First-principles data

- rock salt rubidium fluoride (space group #225), -1% uniaxial strain along [001]: GGA-PBEsol calculated minimum vertical band gap 5.737 eV [observed: unstrained RbF (NaCl structure, Fm-3m): band gap = 10.3 eV]
- cubic Hf3N4 (space group I-43d), +2.4% uniaxial strain along [111], other dimensions held: HISS calculated minimum vertical band gap 2.464 eV, hole effective mass (harmonic mean over directions) 0.560 m0, E$_{strained}$ − E$_{unstrained}$ 6.544 meV/atom, uniaxial tensile stress (negative in compression) 7.495 GPa [observed: unstrained Hf3N4 (cubic (c-Hf3N4), I-43d): band gap = 1.8 eV]
- AlB5N6 (space group P3m1), at 6 GPa: DFT-LDA calculated minimum vertical band gap 4.456 eV
- molybdenum(IV) telluride (MoTe$_{2}$) (space group #187), at 2 GPa: r2SCAN+rVV10 calculated minimum vertical band gap 1.153 eV [observed: MoTe2 (P63/mmc) at ambient pressure: smallest direct gap = 1.06 eV (spectroscopic ellipsometry)]